Simulation summary

According to B3PW91, MnPt2O6 [P-31m] has a largest spin moment on one atom of 3.039 μB. According to mBEEF, monoclinic MnNa₂SiO₄ [No. 7] has a largest spin moment on one atom of 4.499 μB. According to HLE17, the (001) surface of InCrO3 [Pnma] (5.2 Å film) (remark: not the ground state) has a largest spin moment on one atom of 3.008 μB. At the DFT-LDA level, rhombohedral HgMnRb₂Cl₆ [No. 148] (remark: not the ground state) shows a largest spin moment on one atom of 4.670 μB. At the r2SCAN+D3(BJ) level, a Br_O center (next to 1 W) in wolframite-type WMgO₄ (1 in 16) (remark: doubtful: differences from other cells or methods may come from unequal k-meshes, smearings or other settings) shows a largest spin moment on one atom of 0.421 μB. According to PBEsol+SOC, Sb substituting for Te (6-fold site) in La2Te3MoO12 [Pnma] (1 in 12) (remark: doubtful: differences from other cells or methods may come from unequal k-meshes, smearings or other settings) has a largest spin moment on one atom of 0.238 μB. According to r2SCAN meta-GGA, monoclinic ReCoSr₂O₆ (010) [No. 14] (8.3 Å film) (remark: not the ground state; doubtful) has a largest spin moment on one atom of 2.534 μB. According to GGA-PBEsol, tetragonal GaPt₁₂Mn₃ [No. 123] has a largest spin moment on one atom of 3.736 μB. At the HSE06+D3(BJ) level, a sheet of Na2UI6 [R-3] (1 layer) shows a largest spin moment on one atom of 2.053 μB. At the r2SCAN+rVV10 level, NiZnGeO4 [Cmcm] (remark: not the ground state) shows a largest spin moment on one atom of 1.709 μB. At the PBEsol+SOC level, cubic NbHoBa₂O₆ [No. 225] shows a largest spin moment on one atom of 3.718 μB and a largest orbital moment on one atom, in size of 3.058 μB. At the HSE06 hybrid DFT level, monoclinic RuOsNa₂F₁₂ [No. 5] shows a largest spin moment on one atom of 2.349 μB. According to DFT-LDA, monoclinic NiAgBaF₆ [No. 5] has a largest spin moment on one atom of 1.030 μB. At the HSE06 hybrid DFT level, orthorhombic H₂MnOCl₂ (100) [No. 62] (8.9 Å film) (remark: doubtful: the result may have an error that comes from the set-up or the analysis) shows a largest spin moment on one atom of 4.442 μB. According to GGA-PBEsol, Se substituting for F (3-fold site) in KH4F5 [I41/a] (1 in 20) (remark: doubtful: the result may have an error that comes from the set-up or the analysis) has a largest spin moment on one atom of 0.146 μB. At the GGA-PBEsol level, rhombohedral ZrNiF₆ [No. 148] shows a largest spin moment on one atom of 1.682 μB. At the GGA-PBEsol level, the (100) surface of YMoO3 [Pnma] (5.9 Å film) (remark: not the ground state; doubtful: the cells may be in different spin or electronic states, so their differences needn't come from the stated change) shows a largest spin moment on one atom of 0.000 μB. According to r2SCAN meta-GGA, tetragonal CrLaCl₂F₄ [No. 139] has a largest spin moment on one atom of 2.539 μB. At the HSE06 hybrid DFT level, orthorhombic NiO₂F (110) [No. 20] (7.9 Å film) shows a largest spin moment on one atom of 1.632 μB. According to GGA-PBEsol, rhombohedral TlGdSe₂ (11-20) [No. 166] (6.2 Å film) has a largest spin moment on one atom of 6.930 μB. Measurements on Nb2Cu3O8 (P-1) find an ordered moment of 0.69 μB (triclinic, polar helicoidal magnetic phase, powder, for Cu, 1.6 K). According to BEEF-vdW, triclinic Nb₂Cu₃O₈ [No. 2] (remark: not the ground state) has a largest spin moment on one atom of 0.591 μB. According to r2SCAN meta-GGA, orthorhombic CoAgF₄ (010) [No. 65] (7.2 Å film) (remark: not the ground state) has a largest spin moment on one atom of 3.126 μB. According to HISS, monoclinic Ru₂Y₂Tb₃O₁₂ [No. 12] has a largest spin moment on one atom of 5.887 μB. According to MS0, tetragonal MnLiCsTe₂ [No. 119] (remark: not the ground state) has a largest spin moment on one atom of 4.432 μB.